LaY5Bi6 (C2/m) was studied in r²SCAN, where its shortest interatomic distance equals 3.133 angstrom. Within PBEsol+DMFT, nickel(II) metaborate (NiB2O4) (C2/c, monoclinic) (remark: not the ground state) is found to have a long-time d-shell moment in the paramagnet (maximum over sites) of 1.884 Bohr magnetons and an instantaneous d-shell moment (maximum over sites) of 1.914 Bohr magnetons. Within GW (G0W0 from r2SCAN), the thallium tantalum fluoride TlTaF6 (R-3m, rhombohedral) is found to have a theoretical max. energy gap near E_F of 8.788 eV and a theoretical HOMO-LUMO energy gap ΔE_HL of 8.788 eV. Within r2SCAN+rVV10, the (010) surface of yttrium nickel germanide Y2NiGe (P21/m, monoclinic) (slab thickness = 8.2 Å) is found to have a DOS within ~0.2 eV of E_F of 0.422 states/eV per atom. Within HSE, the (100) surface of RaAg2SiSe4 (I222) (10.3 Å film) (remark: doubtful: the cells may differ in a second way, such as a distortion that only some of them made, so their differences needn't come from the stated change) is found to have a theoretical band gap of 1.62 eV. Within PET-OMat-S (machine-learned potential), Mn4AlGa3Ge4 (I4mm) is found to have a G_VRH of 52.40 GPa, a Hill Young's modulus E_H of 135.3 GPa, a highest zone-center phonon frequency of the computed cell of 329.4 cm⁻¹, a mixing energy relative to MnGaGe and MnAlGe in the P4/nmm structure of 1.343 meV atom⁻¹, a ν_VRH of 0.291 and a longitudinal sound velocity v_l (polycrystalline) of 5.095 km/s. Within GGA-PBEsol, intermetallic PdNi4 (I4/m, tetragonal) is found to have a polycrystalline transverse sound velocity of 3.009 km/s and a Θ_D (elastic) of 446.9 K. Within MACE-MPA-0 (machine-learned potential), intermetallic Ta2Pd4Au3 (C2/m, monoclinic) is found to have a formation enthalpy of -0.29 eV/atom. A P atom occupying a Te lattice site (P(Te)) (site 1 of 3) in Al4Ga4Se5Te3 (P3m1, trigonal) (1/9 substitution) was studied in r2SCAN+D3(BJ) (remark: doubtful: the moment doesn't fit the electron count, so bands are partly filled on this k-mesh), where its net spin magnetic moment per cell equals 0.778 Bohr magnetons and its maximum atom-resolved spin moment equals 0.167 Bohr magnetons. A C atom occupying a Si lattice site (C(Si)) in Ca3OSi (Imma, orthorhombic) (1/6 substitution) was studied in PBEsol0, where its theoretical max. energy gap near E_F equals 1.644 eV and its theoretical HOMO-LUMO energy gap ΔE_HL equals 1.644 eV. Experiment gives undoped Ca3OSi (Imma) a band gap of 0.87 eV (powder, diffuse reflectance). Within GGA-PBEsol, a neutral vacant In site (Va(In)) in rubidium lithium indium fluoride Rb2LiInF6 (Fm-3m, cubic) (supercell of 40 atoms) is found to have a theoretical max. energy gap near E_F of 5.625 eV and a theoretical HOMO-LUMO energy gap ΔE_HL of 0.000 eV. Within GGA-PBEsol, PbSSeSn (R3m, rhombohedral) is found to have a B_0 of 57 GPa.